Simulation summary

According to DFT-PBEsol, Nb₂CN (Pmmn) has a computed band gap of 0.00 eV. At the PET-MAD-S 1.6+D3(BJ) (machine-learned potential) level, InTe (R3m) (-4.5% (0001) biaxial strain) shows a softest optical mode frequency at q = 0 (negative if unstable) of 33.28 cm-1. According to r²SCAN+D3(BJ), MoTiS₄ (R3m) (ε_[1-100] = -1.6%, uniaxial) (remark: without LO-TO splitting) has a highest-frequency Γ mode without LO–TO splitting of 458 cm-1. At the DFT-PBEsol level, HgRb₂Br₃Cl (Cm) (remark: doubtful: two programs disagree under PBEsol) shows a directional harmonic mean hole mass ⟨1/mh*⟩⁻¹ of 1.488 m0. At the DFT-PBEsol level, CuO (P4₂/mmc) shows an electronic DOS in a window of about ±0.2 eV centered on the Fermi energy of 0.557 states/eV per atom, an average vF of 2.968 10⁵ m/s, a ħω_p (directional average) of 3.716 eV, an in-plane Drude plasma frequency of 3.119 eV, a Drude plasma frequency for light polarized along c of 4.686 eV and a ρ0λ averaged over transport directions of 11.78 10⁻¹⁶ Ω m². According to PET-OMAD-S (machine-learned potential), L21 SnPd₂Y (at a pressure of 10 GPa) (remark: without LO-TO splitting) has a highest-frequency Γ mode without LO–TO splitting of 199 cm-1. At the DFT-PBEsol level, Pb₃Si₁₁ (I-4m2) shows an E_form of 0.26 eV/atom. According to GW (G0W0@HSE06), LiNbO3-type MgTiO3 (R3c) has a computed band gap of 5.95 eV. Experiment gives MgTiO3 (geikielite, R-3) a band gap of 3.7 eV. At the WC level, HgSb₂ (P-3m1) shows an electronic DOS in a window of about ±0.4 eV centered on the Fermi energy of 0.331 states/eV per atom. At the DFT (r2SCAN) level, Pt₃Rb₂Se₄ (Fmmm) shows a cell volume per atom of 27.9 Å3/atom. At the hybrid DFT (HSE06) level, Y₃Mg₅ (I4/mmm) (constrained to the Mg₅Sc₃ lattice) shows a computed band gap of 0.00 eV. At the DFT (r2SCAN) level, ordered Ga₀.₅Al₀.₅N (Pmmn) shows a d_max from Ga to its first coordination shell of 2.118 angstrom. At the DFT-PBEsol level, ZnCN₂ (C2/m) (remark: doubtful: it relaxed to a cell whose proportions differ from the given one's by over 8%) shows a cell volume per atom of 10.5 Å3/atom. In experiments on ZnCN2 (I-42d), the volume is 13.16 Å³/atom (293 K, diffraction). At the DFT (r2SCAN) level, PbF₃ (Fm-3m) (constrained to the SnF₃ lattice) shows a softest optical mode frequency at q = 0 (negative if unstable) of -100.2 cm-1, a direction-averaged optical dielectric constant of 3.162, a long-wavelength index of refraction (isotropic average) of 1.778 and an extraordinary minus ordinary refractive index of 0.000. According to DFT (r2SCAN), GaIr₂Sc₃ (P4/mmm) has a ħω_p (directional average) of 3.409 eV, a Drude plasma frequency for light polarized along c of 3.724 eV, a ρ0λ averaged over transport directions of 21.40 10⁻¹⁶ Ω m² and a ρλ along the c-axis of 22.05 10⁻¹⁶ Ω m². At the DFT (r2SCAN) level, In3GaAlN5 (R3m) (+1.5% biaxial strain in the (10-10) plane) shows an energy difference ΔE with respect to the unstrained lattice of 5.570 meV per atom and a mean in-plane stress (negative in compression) of 4.304 GPa. According to DFT-PBEsol, AlRhPdTa (I4/mmm) has a bulk modulus of 221 GPa. According to DFT-PBEsol, roquesite (InCuS₂) (-3% (001) biaxial strain) has a cell volume per atom of 20.3 Å3/atom. Experimentally, unstrained InCuS2 (I-42d) has a volume of 21.22 Å³/atom (diffraction). According to hybrid DFT (HSE06), YNbO4 (P2/c) has a frequency of the highest optical mode at Γ in the computed cell of 825.1 cm-1. At the DFT-PBEsol level, Al₂ZnAuLa (I-4m2) shows a cell volume per atom of 20.1 Å3/atom. At the DFT-PBEsol level, Co2NiSn3 (C2/m) (on the lattice of Co2NiAl3) shows a softest optical mode frequency at q = 0 (negative if unstable) of 77.32 cm-1. At the DFT (r2SCAN) level, Rh2Au3 (I4/mmm) shows an electronic DOS in a window of about ±0.2 eV centered on the Fermi energy of 0.829 states/eV per atom, a spin polarization near the Fermi level of -48.76 % and a max. atomic spin moment ms of 0.930 μ_B. According to hybrid DFT (HSE06), α-V₂O₅ (+1% (001) biaxial strain) has a computed Eg^dir of 3.661 eV. Experiment gives unstrained V2O5 (Pmmn) a smallest direct gap of 2.3 eV (powder, diffuse reflectance). At the v2-sregTM level, VHfCSi (Pmn2₁) (constrained to the HfTiCSi lattice) shows an electronic DOS in a window of about ±0.2 eV centered on the Fermi energy of 0.644 states/eV per atom.